Simulation summary

Sc4As3S [Pm-3m]
functional: phonons alone in r²SCAN, at 300 K
conduction-electron mean free path at room temperature calculated with r2SCAN plus any correction for spin-orbit interaction: 12.9 nm
ρ_ph(300 K): 19.27 μΩ·cm

ZrSe2 (zirconium diselenide) [P-3m1]
functional: r²SCAN+rVV10
a-axis lattice thermal conductivity at room temperature (r2SCAN, phonon BTE): 10.99 W/m·K
b-axis κ_l at room temperature obtained by solving the BTE with the r²SCAN functional: 10.99 W/m·K
lattice thermal conductivity along the c axis at room temperature (BTE, r2SCAN): 2.21 W/m·K
phonon MFP at 50% of cumulative κ_L at room temperature from the Boltzmann transport equation with r2SCAN: 52.7 nm
mean κ_lat at room temperature with no phonon–isotope scattering (r2SCAN phonon BTE): 8.20 W/m·K
proportion of heat-carrying phonon scattering due to four-phonon interactions in an r2SCAN BTE calculation at room temperature: 6.6 %

TiLiO2 [I4_1/amd], (001) facet
functional: r2SCAN
surface energy γ: 1.0 J/m^2

AlAgTeS [Cc]
functional: r²SCAN+rVV10
volume: 25 Å³/atom

BiKO2 [C2/c], temperature: 300, grain: 20, mass of: K, mass: 133.0
functional: Boltzmann equation in r²SCAN, with K's mass set to 133
direction-averaged κ_L (20 nm grains, 300 K, r²SCAN phonon BTE, one element's mass changed): 1.22 W/m·K

BaCs4I5 [I4/m]
functional: r2SCAN
magnetic moment per atom: 0.0 μB/atom

GaMnCuSe3 [Cm]
functional: r2SCAN
ρ_calc: 5.15 g/cc
signed distance to the hull of all other phases (positive above): 22 meV/atom
cohesive energy per atom: 3.60 eV/atom

Sn4Pt [Ccce]
functional: r²SCAN+rVV10
volume: 24 Å³/atom
expt.: volume = 23.39 Å³/atom (diffraction)

PtSr2N2 [I4/mmm]
functional: r2SCAN
formation energy from the elements: -0.7 eV/atom

Cu2PSe3 [Imm2]
functional: r2SCAN
current spin polarization P (majority minus minority): 0.00 %
minimum plasma energy ħω_p over all directions: 0.91 eV
maximum directional plasma frequency ω_p,max: 4.80 eV
resistivity–MFP product: 42.1 10⁻¹⁶ Ω m²
resistivity times electron mean free path along the axis where the product is smallest: 18.2 10⁻¹⁶ Ω m²
worst-axis ρλ product: 140.9 10⁻¹⁶ Ω m²

Pd7InAs2 [I4/mmm]
functional: r2SCAN
ρ_calc: 10.22 g/cc
signed distance to the hull of all other phases (positive above): 25 meV/atom
cohesive energy per atom: 4.14 eV/atom
total DOS at the Fermi energy: 0.38 per eV per atom

Ta5TiC6 [C2/m]
functional: r2SCAN
bulk modulus B_0: 327 GPa

In3CuP2Te2 [P-4m2]
functional: r2SCAN
computed E_gap: 0.3 eV

SnZnLi2S4 [Pmn2_1]
functional: r2SCAN
ρ_calc: 3.18 g/cc
signed distance to the hull of all other phases (positive above): -18 meV/atom
cohesive energy per atom: 3.49 eV/atom
expt.: SnZnLi2S4 (phase not stated): density = 3.173 g/cm³ (calculated from X-ray cell)

BaLaCu10 [Pmmm]
functional: PBEsol
bulk modulus B_0: 97 GPa

BeB2C2 [Pmmn], temperature: 300, mass of: Be, mass: 36.0
functional: Boltzmann equation in r²SCAN, with Be's mass set to 36
coherence fraction κ_C/(κ_P + κ_C) at room temperature from r2SCAN BTE calculations with one element's mass modified: 1.31 %
4-phonon to total scattering rate ratio τ_4ph⁻¹/τ_tot⁻¹ for heat-carrying modes with one element's mass rescaled (phonon BTE, r2SCAN, 300 K): 3.3 %
phonon MFP at 50% κ_L accumulation at room temperature from the r2SCAN BTE with the atomic mass of one element modified: 29.4 nm
a-axis lattice thermal conductivity κ_lat at room temperature with mass substitution on one element (r2SCAN, phonon BTE): 64.27 W/m·K
b-axis lattice thermal conductivity at room temperature (BTE, r2SCAN) with the atomic mass of one element changed: 32.18 W/m·K
c-axis lattice thermal conductivity at room temperature from the Boltzmann transport equation in r2SCAN with the atomic mass of one element altered: 58.54 W/m·K